Computed values

Formula & Space group & Case & experiment & Functional & Result \\
\hline
ZrTiFe₂Ir₂Ga₂ & P4̄m2, No. 115 & P-4m2 order with 67% unlike pairs & - & PET-OMat-S (machine-learned potential) & energy measured from that of the P4̄m2 ordering with an unlike-pair fraction of 100% 43.08 meV/atom \\
LuCo₃CuC & P6/mmm, No. 191 & +1.6% uniaxial strain along [0001], other dimensions held & - & PET-OMat-S (machine-learned potential) & E_strained − E_unstrained 2.967 meV/atom; uniaxial stress (tension positive) 4.876 GPa \\
RbCoS₂ & R3̄m, No. 166 & - & - & PET-OMat-S (machine-learned potential) & elastic stiffness coefficient c44 29.24 GPa; Poisson's ratio (Voigt–Reuss–Hill average) 0.273; longitudinal wave velocity of the polycrystalline aggregate 4.926 km s⁻¹; isotropic aggregate VS 2.754 km s⁻¹; elastic Debye temperature θD 337.9 K \\
corundum-type Mg₄Ta₂O₉ & - & at 6 GPa & Mg4Ta2O9 (P-3c1) at ambient pressure: a = 5.161, c = 14.043 Å & HSE06 & a 5.100 Å; c 13.85 Å; crystallographic density Dx 6.422 g cm⁻³; avg. NN distance rNN 1.947 Å; min. O–1NN distance 1.890 Å; longest O–neighbour distance in the first coordination sphere 2.162 Å \\